Simulation summary

| Compound | Symmetry | Case | experiment | Method | Remark | Result |
|---|---|---|---|---|---|---|
| B2Al2P3Sb | #160 | - | - | r²SCAN | - | volume 17.6 Å3/atom |
| ordered Cd0.5Zn0.5SnSb2 | #82 | - | - | PBEsol | - | volume 32.6 Å3/atom |
| NiAs-type TiS | - | - | formation enthalpy = -269.8 kJ/mol, or -1.398 eV/atom (thermochemical tables of Kubaschewski et al.) | TPSS | - | E_form -1.50 eV/atom |
| ordered In0.5Al0.5Bi | #115 | - | - | PBEsol | - | calculated E_gap 0.00 eV |
| SrK2O2 | #164 | - | - | PBEsol | doubtful | volume 22.3 Å3/atom |
| SrCd2O3 | Cmmm | - | - | BLYP | - | E_form -1.62 eV/atom |
| ordered ZrSiSe0.75S0.25 | #107 | - | - | r²SCAN | - | volume 18.6 Å3/atom |
| wolframite-type MgWO4 | P2/c | +2% biaxial strain in the (001) plane, other dimensions held | MgWO4 (P2/c): optical gap = 4.17 eV (at an unstated temperature, by ultraviolet–visible spectroscopy, on a sample made by solid-state reaction) | r²SCANh | - | calculated lowest direct bandgap 4.768 eV |